Computed values

RPBE predicts that PdBi2 [Pnnm] (compare: structure) has a volume in RPBE of 28.24 Å³ per atom and a formation energy in RPBE of -0.187 eV per atom. As measured, PdBi2 (I4/mmm) has a volume of 24.46 Å³/atom (diffraction).

RPBE gives LaIrAs [I41md] (compare: mixture) a volume in RPBE of 22.84 Å³ per atom and a formation energy in RPBE of -0.988 eV per atom.